| Compound | Space group | Case | Theory | Remark | Result |
|---|---|---|---|---|---|
| YKSiS$_{4}$ | P2$_{1}$ | - | PBEsol ΔSCF, scaled to measurement | - | estimated E$_{abs}$ (Ce³⁺, lowest 4f→5d) 2.90 eV |
| Cu2CdGeSe2S2 | C2 | - | r2SCAN | - | minimum site-exchange energy of two unlike atoms 0.32 eV |
| RuGe$_{20}$Te$_{2}$ | P$\bar{3}$m1 | neutral Ge monovacancy, Ge-rich limit | r²SCAN+rVV10 | - | formation energy 1.5 eV |
| lanthanum heptatantalate | P$\bar{6}$c2 | - | r2SCAN | - | volume per atom 13 A^3/atom |
| InPbI$_{3}$ | R$\bar{3}$ | - | HSE06+D3 | - | calculated minimum direct band gap 2.68 eV; calculated band gap including spin-orbit coupling 1.97 eV; D$_{calc}$ 5.43 g/cm³; decomposition energy (negative if stable) 71 meV/atom |
| ZrInCuS$_{3}$ | Cmcm | elements: metals | r2SCAN | - | minimum site-exchange energy of two unlike atoms 1.91 eV |
| BiAsO$_{3}$ | P2$_{1}$/c | - | r²SCAN+rVV10 | - | E$_{exf}$ per unit area 35.5 meV Å⁻² |
| (010) AuIrTa surface | Pnma | - | r2SCAN | - | electron work function 5.1 eV |
| WS$_{4}$ | C2/c | - | r²SCAN+rVV10 | - | ΔE$_{f}$ -0.3 eV atom⁻¹ |
| Ag$_{4}$AuRu$_{3}$S$_{8}$O$_{32}$ | P$\bar{1}$ | - | HSE06 | - | calculated minimum direct band gap 1.39 eV; D$_{calc}$ 4.25 g/cm³; decomposition energy (negative if stable) 5 meV/atom |
| TaGa$_{4}$Zn$_{8}$Sb$_{3}$N$_{16}$ | P1 | - | HSEsol | - | total magnetic moment per atom 0.0 μ_B/atom |
| ZrNa$_{2}$TeO$_{6}$ | R3 | - | HSE06 | - | calculated E$_{g}$ 4.7 eV |
| K6Li16Au7 | Fm-3m | - | r2SCAN | - | D$_{calc}$ 4.48 g/cm³; decomposition energy (negative if stable) 94 meV/atom; atomization energy per atom 2.13 eV atom⁻¹; DOS at the Fermi level 0.38 per eV per atom |
| GdFeO3-type erbium aluminate | - | - | HSE06 | 4f levels left out | calculated minimum direct band gap 7.80 eV; calculated band gap including spin-orbit coupling 7.70 eV |
| Al$_{7}$Gd$_{7}$CaSiO$_{24}$ | P1 | - | HSE06 | - | calculated E$_{g}$ 6.7 eV |
| (103) CuLa$_{2}$LiO$_{2}$Se$_{2}$ surface | P4/nmm | - | r2SCAN | - | surface energy per unit area 0.7 J m-2 |